HfTaNb₂C₄ (space group No. 119)
functional: PET-OMAD-S (machine-learned potential)
modulus of rigidity (Hill average): 152.3 GPa
Hill-averaged Young's modulus: 385.3 GPa
C11: 578.7 GPa
C12: 122.0 GPa
C13: 117.0 GPa
C33: 584.3 GPa

tetra-auricupride (AuCu)
functional: PET-OMAD-S (machine-learned potential)
modulus of rigidity (Hill average): 40.67 GPa
Hill-averaged Young's modulus: 112.2 GPa
C11: 201.8 GPa
C12: 131.8 GPa
C13: 140.9 GPa
C33: 167.2 GPa
expt.: AuCu (fcc, Fm-3m): Young's modulus 102.97 GPa (polycrystal)

Ga₂AlSb₃ (space group No. 119)
functional: PBEsol
modulus of rigidity (Hill average): 30.38 GPa
Hill-averaged Young's modulus: 76.39 GPa
C11: 98.27 GPa
C12: 20.88 GPa
C13: 38.32 GPa

GaBAs₂ (space group No. 115)
functional: PBEsol
modulus of rigidity (Hill average): 65.38 GPa
Hill-averaged Young's modulus: 160.2 GPa
C11: 194.3 GPa
C12: 30.58 GPa
C13: 61.94 GPa

fergusonite LaNbO4 (space group C2/c)
functional: PET-OMAD-S (machine-learned potential)
modulus of rigidity (Hill average): 34.94 GPa
Hill-averaged Young's modulus: 95.32 GPa
Hill-averaged Poisson ratio: 0.364
polycrystalline longitudinal sound velocity: 5.280 km s⁻¹
transverse acoustic velocity vT in polycrystalline form: 2.441 km s⁻¹
elastic-constant Debye temperature TD: 340.0 K

zincblende InP, under an applied pressure of 6 GPa
functional: PET-OMAD-S (machine-learned potential)
modulus of rigidity (Hill average): 29.07 GPa
Hill-averaged Young's modulus: 78.87 GPa
C11: 114.7 GPa
C12: 80.00 GPa
C44: 41.07 GPa
Hill-averaged Poisson ratio: 0.356
expt.: InP (F-43m) at ambient pressure: shear modulus 34 GPa, Young's modulus 86 GPa, C11 101.1 GPa (298 K), C12 57.6 GPa (single crystal, 298 K), C44 46 GPa (single crystal, 298 K); InP (zincblende, F-43m): Poisson's ratio 0.369 (single crystal, 300 K, stress and transverse strain within {111} plane, from measured elastic constants, ultrasonic wave velocities)

ScCuAs₂ (space group No. 129)
functional: PET-OMAD-S (machine-learned potential)
modulus of rigidity (Hill average): 54.08 GPa
Hill-averaged Young's modulus: 137.3 GPa
C11: 177.9 GPa
C12: 72.90 GPa
C13: 66.55 GPa
C33: 134.9 GPa

BaAlGeH (space group No. 156)
functional: PET-OMAD-S (machine-learned potential)
modulus of rigidity (Hill average): 35.43 GPa
Hill-averaged Young's modulus: 84.90 GPa
C11: 114.3 GPa
C12: 31.21 GPa
C13: 23.63 GPa
C33: 59.29 GPa

C15 LaPt₂
functional: PET-MAD-S 1.6 (machine-learned potential)
modulus of rigidity (Hill average): 39.26 GPa
Hill-averaged Young's modulus: 106.9 GPa
C11: 162.2 GPa
C12: 111.2 GPa
C44: 52.38 GPa
Hill-averaged Poisson ratio: 0.361

WVC2 (space group Pmm2)
functional: PET-MAD-S 1.6 (machine-learned potential)
modulus of rigidity (Hill average): 228.1 GPa
Hill-averaged Young's modulus: 536.1 GPa
Hill-averaged Poisson ratio: 0.175
polycrystalline longitudinal sound velocity: 7.290 km s⁻¹
transverse acoustic velocity vT in polycrystalline form: 4.575 km s⁻¹
elastic-constant Debye temperature TD: 699.5 K

B₂NP (space group No. 38)
functional: PBE+D3(BJ)
modulus of rigidity (Hill average): 79.12 GPa
Hill-averaged Young's modulus: 204.4 GPa
Hill-averaged Poisson ratio: 0.292
polycrystalline longitudinal sound velocity: 10.09 km s⁻¹
transverse acoustic velocity vT in polycrystalline form: 5.472 km s⁻¹

Ga₂NP (space group No. 160)
functional: PET-OMAD-S (machine-learned potential)
modulus of rigidity (Hill average): 56.08 GPa
Hill-averaged Young's modulus: 143.5 GPa
C11: 178.7 GPa
C12: 64.14 GPa
C13: 64.48 GPa
C33: 240.5 GPa

tetragonal PbTiO3 (space group P4mm), at 5 GPa
functional: PET-OMAD-S (machine-learned potential)
modulus of rigidity (Hill average): 67.93 GPa
Hill-averaged Young's modulus: 175.9 GPa
C11: 295.9 GPa
C12: 121.8 GPa
C13: 102.3 GPa
C33: 142.2 GPa
expt.: PbTiO3 (P4mm) at ambient pressure: Young's modulus 81 GPa (298 K), C13 77 GPa (single crystal, Brillouin scattering), C33 70 GPa (single crystal, Brillouin scattering); PbTiO3 (perovskite, P4mm) at ambient pressure: C12 97 GPa (300 K, Brillouin scattering); PbTiO3 (tetragonal, P4mm) at ambient pressure: C11 237 GPa

BaS₃ (space group No. 113)
functional: PET-OMAD-S (machine-learned potential)
modulus of rigidity (Hill average): 23.77 GPa
Hill-averaged Young's modulus: 59.55 GPa
C11: 63.48 GPa
C12: 38.24 GPa
C13: 23.21 GPa
C33: 65.77 GPa

VN (space group No. 187), at the lattice parameters of TaN
functional: PET-OMAD-S (machine-learned potential)
modulus of rigidity (Hill average): 119.5 GPa
Hill-averaged Young's modulus: 266.4 GPa
C11: 286.9 GPa
C12: 46.59 GPa
C13: -15.88 GPa
C33: 439.0 GPa
expt.: unstrained VN (NaCl type, Fm-3m): shear modulus 142 GPa, Young's modulus 357 GPa

zincblende ZnTe
functional: PBEsol
modulus of rigidity (Hill average): 24.48 GPa
Hill-averaged Young's modulus: 63.31 GPa
C11: 72.23 GPa
C12: 40.46 GPa
C44: 32.71 GPa
highest zone-center phonon frequency of the computed cell: 184.0 1/cm
expt.: shear modulus 23.5 GPa, Young's modulus 61 GPa (literature aggregate value), C11 72.2 GPa (cubic), C12 40.78 GPa (cubic, single crystal, 298 K, constant E), C44 31.2 GPa (300 K)

HfMoN (space group No. 156)
functional: PET-OMAD-S (machine-learned potential)
modulus of rigidity (Hill average): 92.05 GPa
Hill-averaged Young's modulus: 243.6 GPa
C11: 393.2 GPa
C12: 125.5 GPa
C13: 157.5 GPa
C33: 398.0 GPa

TaNbSi (space group No. 156)
functional: MACE-MPA-0 (machine-learned potential)
modulus of rigidity (Hill average): 26.85 GPa
Hill-averaged Young's modulus: 76.00 GPa
C11: 171.0 GPa
C12: 110.6 GPa
C13: 156.2 GPa
C33: 259.7 GPa

antifluorite Mg₂Ge, under an applied pressure of 3 GPa
functional: PBE
modulus of rigidity (Hill average): 48.03 GPa
Hill-averaged Young's modulus: 114.8 GPa
C11: 125.8 GPa
C12: 31.34 GPa
C44: 48.56 GPa
Hill-averaged Poisson ratio: 0.195
expt.: Mg2Ge (Fm-3m) at ambient pressure: shear modulus 46.9 GPa (single crystal, isotropic average of measured single-crystal elastic constants), C11 118 GPa (single crystal, 298 K, adiabatic), C12 23 GPa, C44 46.5 GPa (sound velocities)

O3-NaRhO₂
functional: PBEsol
modulus of rigidity (Hill average): 70.20 GPa
Hill-averaged Young's modulus: 178.4 GPa
C11: 283.1 GPa
C12: 92.25 GPa
C13: 74.52 GPa
C33: 162.7 GPa

MgO (space group No. 225)
functional: PBEsol
modulus of rigidity (Hill average): 127.6 GPa
Hill-averaged Young's modulus: 302.8 GPa
C11: 300.1 GPa
C12: 91.66 GPa
C44: 146.0 GPa
expt.: shear modulus 130.3 GPa (cubic), Young's modulus 310 GPa (ceramic, typical value), C11 299 GPa (rock salt, single crystal, 300 K, rectangular parallelepiped resonance), C12 95.36 GPa, C44 155 GPa (periclase, single crystal, 298 K, adiabatic)

zincblende AlSb, +1.5% equibiaxial strain in (110)
functional: PBEsol
modulus of rigidity (Hill average): 28.92 GPa
Hill-averaged Young's modulus: 72.47 GPa
energy difference ΔE with respect to the unstrained lattice: 4.513 meV/atom
average in-plane stress (tensile positive): 1.599 GPa
Hill-averaged Poisson ratio: 0.253
expt.: unstrained AlSb (F-43m): shear modulus 32.5 GPa (isotropic average), Young's modulus 83 GPa (polycrystal, 298 K), Poisson's ratio 0.26 (polycrystal, 298 K)

HfMoN2 (space group P-6m2)
functional: PET-OMAD-S (machine-learned potential)
modulus of rigidity (Hill average): 121.5 GPa
Hill-averaged Young's modulus: 319.0 GPa
C11: 433.7 GPa
C12: 196.2 GPa
C13: 211.7 GPa
C33: 456.2 GPa

YAuO₂ (space group No. 194)
functional: PBEsol
modulus of rigidity (Hill average): 27.78 GPa
Hill-averaged Young's modulus: 77.64 GPa
C11: 177.1 GPa
C12: 67.86 GPa
C13: 100.6 GPa